Compound; Space group; Case; Theory; Result; lab value
ZrNi2P2; No. 139; biaxially strained by +1% in the (100) plane, cell otherwise fixed; hybrid DFT (HSE06); "electronic density of states near the Fermi level (within about 0.2 eV) 0.191 states/eV per atom; strain energy 3.731 meV per atom; average in-plane stress (tensile positive) 4.547 GPa"; -
orthorhombic WP; -; -; MN15-L; electronic density of states near the Fermi level (within about 0.2 eV) 0.351 states/eV per atom; -
CoNiZn2; No. 123; -; r2SCAN+rVV10; "electronic density of states near the Fermi level (within about 0.2 eV) 0.316 states/eV per atom; mean Fermi velocity ⟨vF⟩ 5.871 10⁵ m/s; spin polarization near EF -9.62 %; largest atomic spin magnetic moment 1.636 μ_B"; -
AlRhPdZn; No. 216; -; DFT (PBEsol); "electronic density of states near the Fermi level (within about 0.2 eV) 0.435 states/eV per atom; mean Fermi velocity ⟨vF⟩ 5.363 10⁵ m/s"; -
Y2Ni2Ga; No. 71; -; hybrid DFT (HSE06); electronic density of states near the Fermi level (within about 0.2 eV) 0.442 states/eV per atom; -
Ta2HfMoP4; P3m1; -; vdW-DF3-opt1; electronic density of states near the Fermi level (within about 0.2 eV) 0.274 states/eV per atom; -
Zr2V3Mn; No. 166; -; hybrid DFT (HSE06); electronic density of states near the Fermi level (within about 0.2 eV) 0.767 states/eV per atom; -
MnPd2Pb; Fm-3m; +2.4% biaxial strain in the (001) plane; DFT (PBEsol); "electronic density of states near the Fermi level (within about 0.2 eV) 0.524 states/eV per atom; mean Fermi velocity ⟨vF⟩ 5.813 10⁵ m/s; spin polarization near EF -12.68 %; largest atomic spin magnetic moment 4.030 μ_B; average in-plane stress (tensile positive) 0.857 GPa"; -
PtCu3; No. 221; biaxially strained by +2.4% in the (001) plane, cell otherwise fixed; r2SCAN-L; "electronic density of states near the Fermi level (within about 0.2 eV) 0.459 states/eV per atom; mean Fermi velocity ⟨vF⟩ 5.814 10⁵ m/s; strain energy 14.48 meV per atom; average in-plane stress (tensile positive) 7.230 GPa"; -
TiB; No. 63; -; DFT (r2SCAN); "electronic density of states near the Fermi level (within about 0.2 eV) 0.474 states/eV per atom; mean Fermi velocity ⟨vF⟩ 4.186 10⁵ m/s; Drude ħω_p (rms average over x, y and z) 4.731 eV; directionally averaged resistivity–mean free path product 9.890 10⁻¹⁶ Ω m²"; -
Fe3Ge; No. 221; uniaxial strain ∥ [111]: -3%, transverse dimensions constant; DFT (PBEsol); "electronic density of states near the Fermi level (within about 0.2 eV) 0.820 states/eV per atom; mean Fermi velocity ⟨vF⟩ 2.215 10⁵ m/s; spin polarization near EF -56.39 %; largest atomic spin magnetic moment 2.098 μ_B; uniaxial stress (+ tensile, − compressive) -12.20 GPa"; unstrained Fe3Ge (Pm-3m): ordered moment = 2.2 μB (for Fe, by magnetisation measurements)
Ca2Rh3Ni; No. 166; uniaxially strained by +1% along [1-100]; DFT (PBEsol); "electronic density of states near the Fermi level (within about 0.2 eV) 0.902 states/eV per atom; strain energy 0.762 meV per atom; uniaxial stress (+ tensile, − compressive) 1.505 GPa"; -